{"compound": "B2 Y1", "space_group": "No. 191", "system": "in the unit cell of ScB2", "method": "GGA-PBEsol", "DOS near EF (about ±0.2 eV) [states/eV per atom]": 0.410, "mean Fermi velocity ⟨vF⟩ [10⁵ m/s]": 5.363}
{"compound": "BaAgSF", "space_group": "P4/nmm", "method": "PET-OMAD-S (machine-learned potential)", "volume per atom [A^3/atom]": 20.3}
{"compound": "As1 Ca2 I1", "space_group": "No. 166", "method": "DFT-LDA", "volume per atom [A^3/atom]": 28.9, "experiment": "volume 31.10 Å³/atom (diffraction)"}
{"compound": "CaF2-type CoSi2", "system": "-1% axial strain in the [001] direction", "method": "GGA-PBEsol", "ρ(300 K) [uOhm cm]": 9.0, "experiment": "unstrained CoSi2 (Fm-3m): resistivity 15 μΩ cm (single crystal, 298 K, high residual resistivity from defects)"}
{"compound": "Al2 Ni1 Rh1", "space_group": "No. 123", "method": "GGA-PBEsol", "ρ(300 K) [uOhm cm]": 9.9}
{"compound": "Ge1 Si2 Sn1", "space_group": "No. 115", "system": "(001) biaxial strain, ε = -1%", "method": "DFT-LDA", "volume per atom [A^3/atom]": 23.2}
{"compound": "Al2 As1 P1", "space_group": "No. 166", "method": "r²SCAN", "Debye temperature (elastic) [K]": 478.1}
{"compound": "C1 N1 Ti2", "space_group": "No. 187", "method": "vdW-DF2", "volume per atom [A^3/atom]": 12.4}
{"compound": "B2 CoAl", "space_group": "Pm-3m", "system": "+2% uniaxial strain along [001]", "method": "GGA-PBEsol", "calculated energy band gap [eV]": 0.00, "experiment": "unstrained CoAl (Pm-3m): band gap 0 eV (metallic, no gap)"}
{"compound": "Nb1 W3", "space_group": "No. 123", "method": "PET-MAD-S 1.6 (machine-learned potential)", "elastic stiffness c44 [GPa]": 101.3, "Poisson's ratio (Hill)": 0.281, "longitudinal sound velocity vl (polycrystalline) [km/s]": 4.555, "transverse wave speed cT in a polycrystalline solid [km/s]": 2.512, "Debye temperature (elastic) [K]": 327.8}
{"compound": "zincblende BN", "system": "pressure: 6 GPa", "method": "GGA-PBEsol", "CBM effective mass [m_0]": 0.38}
{"compound": "cubic BaF2", "method": "WC", "CBM effective mass [m_0]": 0.48}
{"compound": "wurtzite CdS", "system": "pressure: 6 GPa", "method": "GGA-PBEsol", "remark": "without LO-TO splitting", "highest Γ-point phonon frequency [1/cm]": 334, "experiment": "CdS (F-43m): highest zone-centre phonon 246 cm⁻¹ (film, 4.1 nm, 100 K, in situ resonant Raman)"}
{"compound": "AlB2-type ZrB2", "method": "PET-OMAD-S (machine-learned potential)", "bulk modulus [GPa]": 221, "experiment": "bulk modulus 218 GPa"}
{"compound": "antifluorite K2Se", "system": "pressure: 1 GPa", "method": "GGA-PBE", "volume per atom [A^3/atom]": 36.7, "experiment": "K2Se (Fm-3m) at ambient pressure: volume 37.69 Å³/atom (diffraction)"}
{"compound": "C1 Hf1 W1", "space_group": "No. 156", "method": "r²SCAN", "lowest q = 0 optical phonon frequency ν_opt (minus sign if imaginary) [1/cm]": 117.2}
{"compound": "Al2 As1 Sb1", "space_group": "No. 115", "system": "(001) biaxial strain, ε = -2%", "method": "GGA-PBEsol", "a-axis lattice constant [Å]": 4.099, "c-axis lattice parameter [Å]": 6.036, "density [g cm⁻³]": 4.103, "avg. NN distance rNN [Å]": 2.514, "shortest Al nearest-neighbour distance [Å]": 2.481, "d_max from Al to its first coordination shell [Å]": 2.613}
{"compound": "calcite-type MgCO3", "system": "(0001) biaxial strain, ε = +1%", "method": "PET-MAD-S 1.6+D3(BJ) (machine-learned potential)", "direction-averaged lattice contribution to the thermal conductivity at room temperature [W/(m K)]": 16.60, "phonon thermal conductivity perpendicular to the c-axis at room temperature [W/(m K)]": 16.52, "lattice thermal conductivity in the c direction at room temperature [W/(m K)]": 16.77, "average κL at room temperature (isotopically pure) [W/(m K)]": 17.06, "experiment": "unstrained MgCO3 (magnesite, R-3c): thermal conductivity 5.83 W/(m K) (polycrystal, 298 K, average over crystal orientations), thermal conductivity 5.84 W/(m K) (293 K)"}
{"compound": "Al2 Ga1 N3", "space_group": "No. 71", "method": "WC", "reciprocal of the direction-averaged inverse hole effective mass [m_0]": 0.700}
{"compound": "As1 Na1 Zn1", "space_group": "No. 129", "method": "HSE06@PBE", "calculated smallest direct gap [eV]": 1.279}
{"compound": "Ge1 Mo1 Si3 W1", "space_group": "No. 99", "method": "GGA-PBEsol", "DOS near EF (about ±0.2 eV) [states/eV per atom]": 0.102, "direction-averaged Drude plasma frequency [eV]": 2.540, "free-carrier plasma energy in the ab plane [eV]": 2.360, "c-axis Drude plasma frequency [eV]": 2.867, "product of resistivity and electron mean free path, averaged over directions [10⁻¹⁶ Ω m²]": 49.30, "resistivity–mean free path product in the basal plane [10⁻¹⁶ Ω m²]": 56.14}
{"compound": "Ge1 Hf1 Ni1", "space_group": "No. 216", "system": "(001) biaxial strain, ε = -1.2%", "method": "PET-OMat-S (machine-learned potential)", "direction-averaged lattice contribution to the thermal conductivity at room temperature [W/(m K)]": 18.43, "phonon thermal conductivity perpendicular to the c-axis at room temperature [W/(m K)]": 18.87, "lattice thermal conductivity in the c direction at room temperature [W/(m K)]": 17.56, "average κL at room temperature (isotopically pure) [W/(m K)]": 19.23}
{"compound": "rocksalt SrSe", "system": "-2.4% axial strain in the [110] direction", "method": "GGA-PBEsol", "calculated smallest direct gap [eV]": 2.477, "experiment": "unstrained SrSe (NaCl type, Fm-3m): smallest direct gap 4.47 eV (single crystal, 2 K, direct gap at X point)"}
{"compound": "Cu1 Rh1", "space_group": "No. 123", "method": "AM05", "volume per atom [A^3/atom]": 12.5}
{"compound": "Nb1 W1", "space_group": "No. 221", "method": "AM05", "calculated energy band gap [eV]": 0.00}
{"compound": "YGaN2", "space_group": "P-4m2", "system": "-0.75% biaxial strain in the (110) plane", "method": "GGA-PBEsol", "Poisson's ratio (Hill)": 0.393, "longitudinal sound velocity vl (polycrystalline) [km/s]": 5.831, "transverse wave speed cT in a polycrystalline solid [km/s]": 2.450, "Debye temperature (elastic) [K]": 339.1}
{"compound": "Na2 O1", "space_group": "No. 225", "method": "GGA-PBE", "remark": "without LO-TO splitting", "highest Γ-point phonon frequency [1/cm]": 268}
{"compound": "O1 Ta1", "space_group": "No. 221", "method": "GGA-PBEsol", "Poisson's ratio (Hill)": 0.238, "longitudinal sound velocity vl (polycrystalline) [km/s]": 6.295, "transverse wave speed cT in a polycrystalline solid [km/s]": 3.690, "Debye temperature (elastic) [K]": 527.8}
{"compound": "Ge1 Pb1 Se1 Te1", "space_group": "No. 160", "method": "GGA-PBEsol", "CBM effective mass [m_0]": 0.14}
{"compound": "D022 NbAl3", "method": "GGA-PBE", "volume per atom [A^3/atom]": 16.0}
{"compound": "In1 Na1 O2", "space_group": "No. 166", "system": "-0.5% axial strain in the [0001] direction", "method": "GGA-PBEsol", "elastic strain energy [meV per atom]": 0.181, "tension-positive uniaxial stress [GPa]": -0.656}
{"compound": "Al1 Cu2 Ni1", "space_group": "No. 216", "method": "PET-OMat-S (machine-learned potential)", "remark": "without LO-TO splitting", "highest Γ-point phonon frequency [1/cm]": 303}